Calculated properties

We ran r2SCAN on In2Ga3NAs4 (space group R3m) ((0001)-plane biaxial strain: +3%, cell clamped out of plane) and found that its mean distance to the nearest neighbour is 2.377 Å, its shortest distance from In to its first shell of neighbours is 2.429 Å and its longest distance from In to its first shell of neighbours is 2.679 Å.
When BaAl2O4 (barium aluminum oxide) (space group C2) is calculated with PBEsol (remark: doubtful), the shortest distance from Ba to its first shell of neighbours is 2.783 Å.
When Mo6B3C (space group Amm2) ((001) plane strained biaxially by -1%) is calculated with PBEsol, the volume is 11.0 Å³ per atom.
We ran SG4 on ordered Sn0.125Ge0.25Si0.625 (space group P-42m) (+2% uniaxial deformation along [001], cell otherwise fixed) and found that its energy relative to the unstrained cell is 3.260 meV/atom and its uniaxial stress, positive in tension is 2.471 GPa.
We ran PBEsol on ordered Zn0.2Hg0.8S0.2Se0.2Te0.6 (space group Cm) and found that its shear modulus (Hill average) is 15.85 GPa, its Young's modulus (Hill average) is 42.71 GPa, its Poisson's ratio (Hill average) is 0.347, its longitudinal speed of sound in a polycrystal is 2.988 km/s, its transverse speed of sound in a polycrystal is 1.445 km/s and its elastic Debye temperature is 156.0 K.
When ZrTa2Nb3 (space group P4/mmm) is calculated with HSE06, the theoretical band gap is 0.00 eV.
We ran PBEsol on ordered Pb2HgSe2.5Te0.5 (space group P-3m1) and found that its bulk modulus is 57 GPa.
We ran LDA (VWN) on wurtzite indium monoarsenide (space group P63mc) ((0001)-plane biaxial strain: -4.5%, cell clamped out of plane) and found that its theoretical band gap is 0.00 eV. Experiment gives InAs (wurtzite, P63mc) a band gap of 0.44 eV (nanostructure, 300 K, polarized photocurrent spectroscopy).
When AuInSb2 (space group P4/mmm) is calculated with LDA, the density of states within about 0.2 eV of the Fermi level is 0.467 states/eV per atom.
We ran PBEsol on HfNi4Al3 (space group P4/mmm) and found that its bulk modulus is 170 GPa.
When LaPtSb (space group F-43m) is calculated with LDA, the mean electron effective mass is 0.03 electron masses.
We ran r2SCAN on Zr6AlGa2C3 (space group C2/m) and found that its mean distance from Ga to its 12 nearest neighbours is 3.153 Å and its mean distance from Al to its 12 nearest neighbours is 3.157 Å.
We ran MACE-MPA-0 (machine-learned potential) on Al3BN2P2 (space group P-4m2) and found that its formation energy is -0.79 eV per atom.
We ran SG4 on Ca3TaN3 (space group Cmcm) (remark: doubtful) and found that its mean electronic relative permittivity is 12.31 and its long-wavelength refractive index (mean over directions) is 3.508.
We ran r2SCAN+SOC on Ti4IrCu (space group P4/mmm) and found that its volume is 15.3 Å³ per atom.
When La2BiO2 (space group I4/mmm) ((001) plane strained biaxially by -1.6%) is calculated with SevenNet-l3i5 (machine-learned potential), the lowest optical phonon at the zone centre (negative if imaginary) is 55.53 cm⁻¹.